According to r2SCAN meta-GGA, monoclinic V3Se4 (C2/m) (remark: may be too low, without LO-TO splitting) has a highest phonon frequency ω_max of 302 cm⁻¹. According to r2SCAN+U, trigonal Ta2MoO6 (P-31m) (remark: In frozen waves, with the same functional and other k-points, the mode nearest to the one at 556 cm⁻¹ lies at 501, so that frequency is doubtful) has a dω_max/dP of 5.6 cm-1/GPa, a Grüneisen parameter of the highest-frequency mode of 1.43, a minimum mode Grüneisen parameter for frequencies at or above 50 cm-1 of -0.06 and a bulk modulus (K) of 182 GPa. At the r2SCAN meta-GGA level, orthorhombic Ca4Ti3O10 (Pbca) shows an ε_inf of 5.07, a vibrational part of the static dielectric constant of 190, an index of refraction (n) of 2.25, a birefringence δ of 0.035, a below-bandgap Fresnel reflectance of 0.148 and an electronic polarizability of 27.3 Å³ per formula unit. Experiment gives CaF2 (fluorite, Fm-3m) a highest zone-centre phonon of 323 cm⁻¹ (single crystal, 300 K, Raman spectroscopy). According to r2SCAN meta-GGA, tetragonal CaF2 (calcium difluoride) (P42/mnm) (remark: without LO-TO splitting) has a top zone-centre optical mode of 435 cm⁻¹. At the r2SCAN meta-GGA level, Al2SiS (I-42d) shows an average LO phonon energy of 49 meV. At the r2SCAN meta-GGA level, monoclinic Sr2In2O5 (C2/m) (remark: without LO-TO splitting) shows a top zone-centre optical mode of 577 cm⁻¹. In experiments on RbCr5S8 (C2/m), the volume is 18.40 Å³/atom (diffraction). At the r2SCAN meta-GGA level, monoclinic RbCr5S8 (C2/m) shows a volume of 19 Å3/atom. At the r2SCAN meta-GGA level, monoclinic ordered Hg0.5Zn0.5S (Cm) (300 K) shows an intragranular κ_lat along the a axis (grain size 100 nm) of 0.77 W/m-K, an intragrain lattice thermal conductivity along b for a grain size of 100 nm of 1.6 W/m-K and an intragrain lattice thermal conductivity along c for a grain size of 100 nm of 0.67 W/m-K. At the HSE06 with spin–orbit coupling level, conduction-band electrons in monoclinic C4H5LiO2 (C2/c) (remark: The electrons are so heavy that they may hop rather than move in bands, which the calculation assumes) shows a S (600 K, doping 1e+18 cm⁻³) of -782 uV/K, a S (600 K, doping 1e+19 cm⁻³) of -584 uV/K, a S (600 K, doping 1e+20 cm⁻³) of -385 uV/K and a S (600 K, doping 1e+21 cm⁻³) of -181 uV/K. At the r2SCAN+rVV10 level, talc-1A (Mg3Si4O10(OH)2) shows an average phonon frequency of the Mg atoms of 353 cm⁻¹, an average phonon frequency of the H atoms of 1639 cm⁻¹, an average phonon frequency of the Si atoms of 600 cm⁻¹ and an average phonon frequency of the O atoms of 523 cm⁻¹. At the HSE06 with spin–orbit coupling level, conduction-band electrons in cubic ordered Sn0.5Si0.5F3 (Fm-3m) shows a maximum power factor divided by relaxation time at 300 K of 14 ×10¹⁰ W/(m K² s), a maximum power factor divided by relaxation time at 600 K of 36 ×10¹⁰ W/(m K² s) and a maximum power factor divided by relaxation time at 900 K of 53 ×10¹⁰ W/(m K² s). According to r2SCAN+rVV10, rhombohedral ZnAlSbTe (R3m) has a dω_max/dP of 7.1 cm-1/GPa, a Grüneisen parameter of the highest-frequency mode of 1.18, a minimum mode Grüneisen parameter for frequencies at or above 50 cm-1 of 0.9 and a bulk modulus (K) of 54 GPa. According to r2SCAN+rVV10, orthorhombic ordered CaSe0.8S0.2 (Immm) (300 K) has an intragranular κ_lat along the a axis (grain size 100 nm) of 6.8 W/m-K, an intragrain lattice thermal conductivity along b for a grain size of 100 nm of 7.4 W/m-K and an intragrain lattice thermal conductivity along c for a grain size of 100 nm of 4.4 W/m-K. According to r2SCAN+U and HSE06, CeB4O6(OH)2Cl (Cc) has a C11 of 210 GPa, a C12 of 40.8 GPa, a C13 of 34.5 GPa, a C22 of 212 GPa, a C23 of 38.4 GPa and a C33 of 120 GPa. According to r2SCAN with spin–orbit coupling, electrons in cristobalite-type BAsO4 (I-4) has a S (600 K, doping 1e+18 cm⁻³) of -530 uV/K, a S (600 K, doping 1e+19 cm⁻³) of -333 uV/K, a S (600 K, doping 1e+20 cm⁻³) of -152 uV/K and a S (600 K, doping 1e+21 cm⁻³) of -43 uV/K. At the r2SCAN meta-GGA level, rhombohedral Ba3Ga(BO3)3 (R-3) (300 K) shows a phonon frequency at 50% of cumulative κ_lat (grain size 100 nm) of 52 cm⁻¹ and a phonon frequency at 90% of cumulative κ_lat (grain size 100 nm) of 156 cm⁻¹. At the HSE06 hybrid DFT level, the Ba 3d5/2 level in double perovskite barium indium niobate shows a core-electron binding energy (CEBE) measured from the VB top of 773.09 eV. At the r2SCAN meta-GGA level, orthorhombic Cu7Ag (Pmmm) shows a maximum phonon energy of 32 meV. According to r2SCAN+rVV10, telluronevskite (Bi3TeSe2) has a 1D u_rms(Bi) at 298 K of 0.128 angstrom, a 1D u_rms(Te) at 298 K of 0.111 angstrom and a 1D u_rms(Se) at 298 K of 0.108 angstrom. According to r2SCAN with spin–orbit coupling, conduction-band electrons in O3-NaRhO2 has a S (600 K, doping 1e+18 cm⁻³) of -740 uV/K, a S (600 K, doping 1e+19 cm⁻³) of -541 uV/K, a S (600 K, doping 1e+20 cm⁻³) of -345 uV/K and a S (600 K, doping 1e+21 cm⁻³) of -163 uV/K. According to r2SCAN+rVV10, tetragonal ordered InAs0.5P0.5 (I-42d) has a 1D u_rms(In) at 298 K of 0.107 angstrom, a 1D u_rms(As) at 298 K of 0.100 angstrom and a 1D u_rms(P) at 298 K of 0.099 angstrom. According to r2SCAN meta-GGA, CuMnSbS4 (Imma) (remark: without LO-TO splitting) has a top zone-centre optical mode of 339 cm⁻¹. At the r2SCAN+U level, CsCrP2O7 (P21/c) (at 600 K) shows a phononic part of the thermal conductivity of 1.2 W/m-K, a lattice thermal conductivity without isotope scattering of 1.2 W/m-K, a lattice thermal conductivity κL for 100 nm grains of 1.1 W/m-K, a lattice component of thermal diffusivity of 0.46 mm²/s, a CV of 2.56 MJ/(m³ K) and a heat-capacity-weighted relative anharmonic linewidth (% of phonon frequency) of 4.6. At the r2SCAN meta-GGA level, CdBeS2 (Pna21) shows a shortest Be–S bond length of 2.11 angstrom and a shortest Cd–S bond length of 2.53 angstrom. According to r2SCAN with spin–orbit coupling, holes in rhombohedral TmAl3(BO3)4 (thulium aluminium borate) (R32) (remark: The holes are so heavy that they may hop rather than move in bands, which the calculation assumes) has a S (900 K, doping 1e+18 cm⁻³) of 969 uV/K, a S (900 K, doping 1e+19 cm⁻³) of 771 uV/K, a S (900 K, doping 1e+20 cm⁻³) of 572 uV/K and a S (900 K, doping 1e+21 cm⁻³) of 375 uV/K. At the r2SCAN meta-GGA level, SrCuSn2 (Cmcm) (remark: without LO-TO splitting) shows a top zone-centre optical mode of 203 cm⁻¹. According to r2SCAN meta-GGA, orthorhombic CaGaP (Pnma) (remark: has imaginary modes; may be too low, without LO-TO splitting) has a highest phonon frequency ω_max of 349 cm⁻¹. According to r2SCAN meta-GGA, tetragonal Ba2HfO4 (I4/mmm) has a frequency of the highest polar LO mode of 640 cm⁻¹. According to r2SCAN meta-GGA, orthorhombic ZrGe2 (zirconium digermanide) (Cmcm) has an rms vibrational amplitude of Zr in the a direction at 298 K of 0.062 angstrom, an rms displacement of Zr along the b axis at 298 K of 0.064 angstrom, an rms thermal displacement of Zr atoms parallel to c at 298 K of 0.062 angstrom, an rms vibrational amplitude of Ge in the a direction at 298 K of 0.071 angstrom, an rms displacement of Ge along the b axis at 298 K of 0.080 angstrom and an rms thermal displacement of Ge atoms parallel to c at 298 K of 0.068 angstrom. At the HSE06 with spin–orbit coupling level, conduction-band electrons in triclinic C3H12NNaO8P2 (P-1) shows a S (300 K, doping 1e+18 cm⁻³) of -539 uV/K, a S (300 K, doping 1e+19 cm⁻³) of -342 uV/K, a S (300 K, doping 1e+20 cm⁻³) of -156 uV/K and a S (300 K, doping 1e+21 cm⁻³) of -25 uV/K. According to r2SCAN+rVV10, orthorhombic zinc(II) chloride has an rms vibrational amplitude of Zn in the a direction at 298 K of 0.153 angstrom, an rms displacement of Zn along the b axis at 298 K of 0.159 angstrom, an rms thermal displacement of Zn atoms parallel to c at 298 K of 0.151 angstrom, an rms vibrational amplitude of Cl in the a direction at 298 K of 0.168 angstrom, an rms displacement of Cl along the b axis at 298 K of 0.164 angstrom and an rms thermal displacement of Cl atoms parallel to c at 298 K of 0.158 angstrom. According to r2SCAN meta-GGA, orthorhombic Ba2SrO3 (Fddd) (300 K) has a phonon frequency at 50% of cumulative κ_lat (grain size 100 nm) of 54 cm⁻¹ and a phonon frequency at 90% of cumulative κ_lat (grain size 100 nm) of 298 cm⁻¹.